Q: What does DFT (LDA) give for the (0001) surface of α-Ti (P63/mmc) (11.5 Å film)?
A: The calculated band gap is 0.00 eV.
When bulk Ti (P63/mmc) is measured, the band gap is 0 eV (a metal, no gap).

Q: What does GLLB-SC give for the (0001) facet of 4H diamond (carbon) (8.3-Å-thick slab passivated with hydrogen)?
A: The calculated band gap is 6.01 eV.
Measurements on bulk C (phase not stated) find a band gap of 5.5 eV (indirect).

Q: What does DFT-HSE06 give for the (11-20) Ga₃P₂Sb surface (P3m1) (4.0 Å thick layer)?
A: The calculated band gap is 2.32 eV.
Measurements on Ga3P2Sb (alloy, F-43m) find a band gap of 1.7 eV (film, spectroscopic ellipsometry).

Task: estimate the DFT-r2SCAN result for TiRu₂Al (P4/mmm).
Answer: calculated band gap 0.00 eV

Task: estimate the DFT-PBE result for a 2D form of ordered GeSe₁.₅S₀.₅.
Answer: calculated band gap 0.00 eV

Task: estimate the DFT-PBE result for the (0 0 1) manganese ditelluride surface (Pa-3) (6.4 Å thick layer).
Answer: calculated band gap 0.00 eV

Q: What does DFT (LDA) give for a 2D form of PtPBr (P3m1) (3 layers thick)?
A: The calculated band gap is 0.45 eV.

Q: What does HSE06@PBE give for a 2D form of W₃S₅Se (Cm) (1 ML)?
A: The calculated band gap is 2.37 eV.

Task: estimate the DFT (LDA) result for the (10-10) MnFeTe₂ surface (P-3m1) (7.2 Å thick layer).
Answer: calculated band gap 0.00 eV

Q: What does rev-vdW-DF2 give for a 2D form of BiSbSe₃ (R3m) (2 layers thick)?
A: The calculated band gap is 0.40 eV.

Task: estimate the DFT-HSE06 result for a 2D form of Ge₄H (bromine replacing the outermost hydrogen).
Answer: calculated band gap 0.84 eV

Q: What does r2SCAN+SOC give for the (001) surface of rock-salt HfN (Fm-3m) (13.5 Å film)?
A: The calculated band gap is 0.00 eV.
In experiments on bulk HfN (Fm-3m), the band gap is 0 eV (a metal, no gap).